{"formula": "LaO8P2Y", "sg": "I-4m2", "xc": "SevenNet-0 (machine-learned potential)", "volume per atom [Å³ per atom]": 13.2}
{"formula": "CNb", "sg": "P6_3/mmc", "case": "(10-10) facet, 6.4 Å thick layer", "xc": "DFT-LDA", "work function Φ [eV]": 4.05, "experimental value": "CNb (Fm-3m): work function 4.1 eV"}
{"formula": "orthorhombic CKNS", "case": "Ca at the K position, 12.5% Ca doping", "xc": "r2SCAN meta-GGA", "calculated widest band gap in the vicinity of the Fermi level [eV]": 3.957, "calculated E_gap (HOMO-LUMO) [eV]": 0.000}
{"formula": "O4TaW", "case": "(100)-oriented film, approximately 10 Å in thickness, {110}-oriented with respect to the parent tetragonal axes", "xc": "DFT (PBEsol)", "lattice constant a [Å]": 2.760, "unit-cell parameter b [Å]": 7.047, "average nearest-neighbor distance ⟨dNN⟩ [Å]": 1.969, "thickness t measured between outermost atomic centres [Å]": 9.807}
{"formula": "ordered Ga0.5Al0.5N", "sg": "P3m1", "xc": "DFT (PBE)", "lattice constant a [Å]": 3.172, "unit cell dimension c [Å]": 20.56}
{"formula": "HfZrSn2S8", "sg": "C2/m", "xc": "DFT (PBEsol)", "directionally averaged hole effective mass (harmonic mean) [mₑ]": 0.346, "alloy formation enthalpy from the Imma parent compounds ZrSnS4 and HfSnS4 [meV per atom]": 0.137}
{"formula": "Nb2PdS6", "sg": "C2/m", "xc": "DFT-LDA", "remark": "doubtful: it includes the strain energy of another functional's geometry", "heat of formation [eV atom⁻¹]": -1.01}
{"formula": "InN", "sg": "F-43m", "case": "neutral N vacancy, 32-atom cell, N-rich", "xc": "DFT (PBEsol)", "formation energy [eV]": 1.45}
{"formula": "O6Sn5Zn", "sg": "Pm", "case": "2D sheet, layer count 1", "xc": "HSE06@PBE", "calculated Eg (direct) [eV]": 3.481}
{"formula": "GaMg6Sb", "sg": "Pmm2", "xc": "DFT (PBE)", "electronic density of states near the Fermi level (within about 0.4 eV) [states/eV per atom]": 0.423}
{"formula": "CuAu-ordered GaAs0.5P0.5", "xc": "DFT (PBEsol)", "volume per atom [Å³ per atom]": 21.8}
{"formula": "ZnIn2TeSe3", "sg": "Cm", "xc": "DFT (PBEsol)", "directionally averaged hole effective mass (harmonic mean) [mₑ]": 0.185, "alloy formation enthalpy from the I-42m parent compounds ZnIn2Se4 and ZnIn2Te4 [meV per atom]": 6.661}
{"formula": "ordered In0.2Ga0.8Sb", "sg": "R3m", "case": "(11-20) facet, 8.8 Å thick layer", "xc": "DFT (PBE)", "electron affinity [eV]": 3.95}
{"formula": "ordered PdSi0.25Ge0.75", "sg": "P2_1/m", "xc": "DFT (PBEsol)", "volume per atom [Å³ per atom]": 15.5}
{"formula": "Au2Ga2In", "sg": "P6_3/mmc", "case": "Al at the In position, 1/6 substitution", "xc": "r2SCAN meta-GGA", "electronic density of states near the Fermi level (within about 0.4 eV) [states/eV per atom]": 0.301}
{"formula": "ordered Zn0.5Hg0.5S0.5Te0.5", "sg": "P3m1", "case": "(11-20) facet, 4.3 Å thick layer", "xc": "r2SCAN meta-GGA", "electron affinity [eV]": 3.59}